Simulation summary

With MS2, we obtain for spinel sodium tungstate a calculated band gap of 5.37 eV.
Calculations on hexagonal copper(II) sulfide with RPBE yield a calculated band gap of 0.00 eV.
Calculations on Bi2MnTe4 (manganese bismuth telluride) in R-3m with vdW-DF3-opt2 yield a calculated band gap of 0.37 eV. Experiment gives it a band gap of 0.17 eV (single crystal, 30 K, infrared interband onset).
Calculations on rutile ZnF2 in P42/mnm with PBEsol yield a calculated band gap of 3.42 eV. In experiments on it, the band gap is 7.0 eV.
Calculations on Fe3Al2Si3O12 in Ia-3d with r2SCANh yield a calculated band gap of 2.61 eV.
With PBE, we obtain for CaC2 in I4/mmm a calculated band gap of 1.36 eV.
Calculations on Zn4Si2O7(OH)2·H2O in Imm2 with r2SCANh yield a calculated band gap of 4.85 eV.
Calculations on inverse spinel nickel ferrite in Imma with HSEsol yield a calculated band gap of 2.44 eV.
Calculations on γ-InSe in R3m with rVV10 yield a calculated band gap of 0.00 eV. In the lab, it shows a band gap of 1.26 eV (γ, single crystal, 300 K, direct).
With PBE0, we obtain for Ba3Zr2S7 in P42/mnm (on the r2SCAN+rVV10 structure) a calculated band gap of 2.26 eV. Experiment gives Ba3Zr2S7 (P42/mnm) a band gap of 1.28 eV (single crystal, 295 K, photoluminescence peak).
Calculations on antifluorite beryllium carbide with r2SCAN-L yield a calculated band gap of 1.50 eV.
Calculations on Tl2TeI6 in P21/c (on the r2SCAN+rVV10 structure) with LAK yield a calculated band gap of 1.78 eV. As measured, it has an optical gap of 1.47 eV (optical).